{"formula": "C4H10NO5Re", "sg": "Pca2_1, #29", "case": "under an applied pressure of 1 GPa", "xc": "HSE06+D3", "calculated minimum vertical band gap [eV]": 5.242}
{"formula": "C20H12N4NiS8", "sg": "P-1", "case": "at 2 GPa", "xc": "rVV10", "net magnetization [μB/atom]": 0.02}
{"formula": "Cs2KInH4", "sg": "Cm", "xc": "PBEsol", "calculated minimum vertical band gap [eV]": 1.312}
{"formula": "HfSnPtS6", "sg": "P3m1, #156", "xc": "SCAN+rVV10", "conduction-band effective mass [m0]": 0.53}
{"formula": "Ba6Mn2N6O", "sg": "R-3, #148", "xc": "r2SCAN", "remark": "without LO-TO splitting", "highest Γ-point phonon frequency [1/cm]": 836}
{"formula": "KAgC2N2", "sg": "R-3m", "xc": "r2SCAN", "atomic volume [Å^3/atom]": 23.1, "observed": "KAgC2N2 (P-31c): volume = 23.02 Å³/atom (diffraction)"}
{"formula": "defect chalcopyrite CoGa2S4", "case": "↑↑ spin arrangement", "xc": "PBEsol+SOC", "maximum atom-resolved spin moment [μ_B]": 2.120, "highest atom-resolved orbital moment m_L in absolute value [μ_B]": 0.144}
{"formula": "Ta", "sg": "Fd-3m, #227", "xc": "LDA", "calculated bandgap [eV]": 0.00, "observed": "Ta (Im-3m): band gap = 0 eV (a metal, no gap)"}
{"formula": "AuGa3As2Se2", "sg": "P-4m2, #115", "xc": "r2SCAN", "atomic volume [Å^3/atom]": 23.7}
{"formula": "VCoSi", "sg": "Pnma, #62", "case": "+1% (010) biaxial strain", "xc": "r2SCAN", "DOS within ~0.4 eV of E_F [states/eV per atom]": 0.623, "E(ε) − E(0) [meV/atom]": 2.333, "average in-plane stress (tensile positive) [GPa]": 3.172}
{"formula": "U2SbN2", "sg": "P-3m1, #164", "xc": "HSE12", "atomic volume [Å^3/atom]": 19.0, "observed": "U2SbN2 (I4/mmm): volume = 18.67 Å³/atom (diffraction)"}
{"formula": "Sr5Bi2OTe", "sg": "P4/mmm, #123", "xc": "r2SCAN", "Debye temperature from elastic constants [K]": 219.2}